Simulation summary

We ran r²SCAN + spin-orbit coupling on electrons in Ag2HgGeSeS3 (Cm) (remark: The undoped crystal's own electrons and holes change the coefficient by 10 μV/K or more up to 10¹⁸ per cm³ at 600 K and up to 10¹⁹ at 900 K, and the second set's often at heavier doping and lower temperature too. Those values hang on the gap, and on giving electrons and holes the same relaxation time. r2SCAN usually makes a gap too narrow. HSE06 gives these bands a gap of 1.04 eV) and found that its maximum power factor per unit relaxation time (PF/τ) at room temperature is 1.2 ×10¹⁰ W/(m K² s), its maximum power factor per unit relaxation time (PF/τ) at 600 K is 3.4 ×10¹⁰ W/(m K² s) and its maximum power factor per unit relaxation time (PF/τ) at 900 K is 7.5 ×10¹⁰ W/(m K² s).

We ran r²SCAN on K2SrV4O12 (P4/nbm) (remark: without LO-TO splitting) and found that its maximum zone-center phonon frequency (no LO-TO splitting) is 997 cm⁻¹.

When AgAl(SeO4)2 (C2/m) is calculated with r²SCAN, the wavenumber of the most intense Raman band is 903 cm⁻¹, the percent of the area under the Raman spectrum due to the strongest band is 36, the Raman scattering efficiency of the most intense mode is 400 ×10⁻⁹ per cm per sr, the total Raman scattering efficiency is 1100 ×10⁻⁹ per cm per sr and the mean ε∞ is 3.09.

We ran r²SCAN on the Te 3d XPS peak of ordered Cd0.25Zn0.75Te (P-43m) (reference: NiTe2, in space group 164) and found that its binding energy below the valence band edge is 572.25 eV, its core-level shift (CLS) is -0.37 eV, its core-level shift in the initial-state approximation is -1.34 eV and its core-level shift due to final-state effects is 0.98 eV.

When CuInMo2O8 (C2/c) is calculated with r²SCAN, the max. polar LO freq. is 826 cm⁻¹.

We ran r²SCAN+rVV10 on ZnBeTe2 (Pmn21) and found that its computed band gap is 2.1 eV.

We ran r²SCAN on Ba2HfP2N6 (R-3m) and found that its static dielectric constant κ is 19.

We ran r²SCAN on BaSc3(BO3)4 (R32) (remark: may be too low, without LO-TO splitting) and found that its highest phonon frequency ω_max is 1298 cm⁻¹.

When InGeS3 (C2/m) (600 K) is calculated with r²SCAN+rVV10, the phonon frequency at 50% of cumulative κ_lat (grain size 100 nm) is 73 cm⁻¹ and the phonon frequency at 90% of cumulative κ_lat (grain size 100 nm) is 192 cm⁻¹.

We ran r²SCAN on Lu3Y5O12 (P1) (remark: signs depend on the cell's orientation) and found that its piezoelectric constant e21 is 0.02 C/m², its piezoelectric constant e22 is 0.05 C/m², its piezoelectric constant e23 is 0.00 C/m², its piezoelectric constant e24 is -0.01 C/m², its piezoelectric constant e25 is -0.01 C/m² and its piezoelectric constant e26 is -0.02 C/m².

We ran r²SCAN + spin-orbit coupling on p-type carriers in orthorhombic osmium diboride (remark: The undoped crystal's own electrons and holes change the coefficient by 10 μV/K or more up to 10²¹ per cm³ at 300 K, up to 10²¹ at 600 K and up to 10²¹ at 900 K, and the second set's often at heavier doping and lower temperature too. Those values, of which some even have their sign reversed, hang on the overlap, and on giving electrons and holes the same relaxation time. r2SCAN can close a real gap. HSE06 gives these bands no gap) and found that its Seebeck coefficient S at room temperature and doping concentration 1e+18 cm⁻³ is -2 μV K⁻¹, its Seebeck coefficient S at room temperature and doping concentration 1e+19 cm⁻³ is -2 μV K⁻¹, its Seebeck coefficient S at room temperature and doping concentration 1e+20 cm⁻³ is -2 μV K⁻¹ and its Seebeck coefficient S at room temperature and doping concentration 1e+21 cm⁻³ is -2 μV K⁻¹.

We ran r²SCAN+rVV10 on 2H-molybdenum diselenide (300 K) and found that its lattice component of thermal conductivity (κl) is 33 W/(m K), its lattice thermal conductivity κl in the absence of isotopic disorder is 36 W/(m K), its κL at 100 nm grain size is 14 W/(m K), its lattice contribution to the thermal diffusivity is 18 mm²/s, its isochoric volumetric heat capacity is 1.82 MJ/(m³ K) and its mode-heat-capacity-weighted average anharmonic linewidth as a percentage of frequency is 0.33. Experiment gives it a thermal conductivity of 2.5 W/(m K) (along c, 295 K, time-domain thermoreflectance).

When MgMn2F6 (P42/mnm) (300 K) is calculated with r²SCAN+U, the third-order anharmonic force in classically sampled thermal configurations as a percent of the harmonic force is 22, the four-phonon percentage of the total scattering rate of heat-carrying phonons is 11 and the tunnelling contribution as a percentage of thermal conductivity is 10.

When huntite-type thulium aluminum borate is calculated with r²SCAN, the ordinary refractive index is 1.775 and the n (E ∥ c) is 1.702.

We ran r²SCAN on Cs2NaVO4 (P21/m) and found that its computed Eg (direct) is 4.46 eV.

We ran HSE06 + spin-orbit coupling on p-type carriers in hexagonal GST-225 and found that its maximum power factor per unit relaxation time (PF/τ) at room temperature is 14 ×10¹⁰ W/(m K² s), its maximum power factor per unit relaxation time (PF/τ) at 600 K is 16 ×10¹⁰ W/(m K² s) and its maximum power factor per unit relaxation time (PF/τ) at 900 K is 10 ×10¹⁰ W/(m K² s).

When p-type carriers in Ca6Ge2NF (Fm-3m) is calculated with HSE06 + spin-orbit coupling, the maximum power factor per unit relaxation time (PF/τ) at room temperature is 6.8 ×10¹⁰ W/(m K² s), the maximum power factor per unit relaxation time (PF/τ) at 600 K is 24 ×10¹⁰ W/(m K² s) and the maximum power factor per unit relaxation time (PF/τ) at 900 K is 48 ×10¹⁰ W/(m K² s).

We ran r²SCAN+U and PBEsol+U on spiroffite-type Co2Te3O8 and found that its max. polar LO freq. is 749 cm⁻¹.

When CrHfF6 (I4/mmm) is calculated with r²SCAN+U (remark: has imaginary modes), the maximum imaginary frequency in the phonon spectrum (given as negative) is -27 cm⁻¹ and the highest phonon frequency ω_max is 666 cm⁻¹.

When Pr3Ni4Ge4 (Immm) is calculated with r²SCAN, the a-axis plasma energy is 3.8 eV, the ħω_p,b is 3.8 eV and the ħω_p,c is 2.9 eV.

We ran r²SCAN+U on MnSnTeO6 (P321) and found that its root-mean-square displacement of Mn along one axis at 298 K is 0.077 Å, its root-mean-square displacement of Sn along one axis at 298 K is 0.060 Å, its root-mean-square displacement of Te along one axis at 298 K is 0.057 Å and its root-mean-square displacement of O along one axis at 298 K is 0.078 Å.

When p-type carriers in CuAu-ordered copper aluminium diselenide is calculated with HSE06 + spin-orbit coupling, the Seebeck coefficient S at room temperature and doping concentration 1e+18 cm⁻³ is 459 μV K⁻¹, the Seebeck coefficient S at room temperature and doping concentration 1e+19 cm⁻³ is 273 μV K⁻¹, the Seebeck coefficient S at room temperature and doping concentration 1e+20 cm⁻³ is 140 μV K⁻¹ and the Seebeck coefficient S at room temperature and doping concentration 1e+21 cm⁻³ is 51 μV K⁻¹.

When the Bi 4f7/2 XPS peak of orthorhombic perovskite bismuth indate (Pna21) is calculated with HSE, the binding energy below the valence band edge is 155.40 eV.

We ran r²SCAN on Zn2TaN3 (Cmc21) (remark: signs depend on the cell's orientation) and found that its piezoelectric coefficient d15 is -2.5 pC/N, its piezoelectric coefficient d24 is -4.4 pC/N, its piezoelectric coefficient d31 is -0.8 pC/N, its piezoelectric coefficient d32 is -3.9 pC/N and its piezoelectric coefficient d33 is 5.2 pC/N.